Calculated properties

We ran PBE on Ge1 S1 Se1 Sn1 (Pmc2_1, orthorhombic) and found that its orientationally averaged effective hole mass (harmonic average) is 0.319 m₀. We ran PBE+D3(BJ) on the (111) facet of Ag (elemental silver) (t_film = 7.0 Å) and found that its vacuum work function is 4.49 eV. Measurements on it find a work function of 4.6 eV (fcc, (111) face, 300 K, UPS secondary electron cutoff). We ran PBE on the hafnium zirconium titanium oxide HfZr2TiO8 (P-42m, tetragonal) and found that its unit-cell edge length a is 5.101 Å and its length of lattice vector c is 5.088 Å. When ilmenite-type magnesium metasilicate (0001) (t_film = 4.6 Å) is calculated with r2SCAN, the electron affinity χ is 0.86 eV. We ran LDA on Cl replacing S (site 3 of 3) in Mo4 S3 Te5 (Cm, monoclinic) (sublattice concentration 1/6) and found that its calculated largest spacing between adjacent energy levels near the Fermi level is 0.285 eV and its calculated ε(lowest unoccupied) − ε(highest occupied) is 0.000 eV. When the hafnium tantalum tungsten carbide Hf2Ta2WC5 (Imm2, orthorhombic) is calculated with WC, the calculated bandgap is 0.00 eV. We ran PBE on the Ti-Nb-Al compound TiNb2Al8 (C2/m, monoclinic) and found that its mean nearest-neighbour (NN) distance of niobium for a coordination number of 12 is 2.856 Å and its mean nearest-neighbour (NN) distance of titanium for a coordination number of 12 is 2.839 Å. We ran rev-vdW-DF2 on a 2D form of Ag1 P2 S6 Sc1 (P-31c, trigonal) (layer count 2) and found that its cleaving energy is 0.33 J/m². We ran SevenNet-l3i5 (machine-learned potential) on a neutral interstitial H atom in face-centered cubic tin (27-atom supercell, elemental reference states) and found that its energy of formation is 0.68 eV. When a thin (111)-oriented layer of NiSi2 (nickel disilicide) (ca. 9 Å thick, outermost silicon exchanged for vanadium) is calculated with PBEsol, the vacuum work function is 4.00 eV. We ran AM05 on Pb substituting for In in AuAgIn (F-43m) (1 in 8) and found that its density of states N(E) averaged over approximately EF ± 0.4 eV is 0.360 states/eV per atom. When a neutral Hf vacancy in hafnium zirconium nitride HfZrN2 (P-6m2, hexagonal) (36-atom supercell, elemental reference states) is calculated with PET-MAD-S 1.6 (machine-learned potential), the energy of formation is 4.08 eV.